Calculated properties

When C₄H₄N₆S₅ (space group P2₁/c, no. 14) is calculated with r2SCAN+D3(BJ), the cell volume per atom is 12.4 Å³ per atom.

We ran r2SCAN meta-GGA on alpha′-Ag₃In (space group Pm-3m, no. 221) and found that its cell volume per atom is 18.4 Å³ per atom. As measured, Ag3In (Pm-3m) has a volume of 17.79 Å³/atom (diffraction).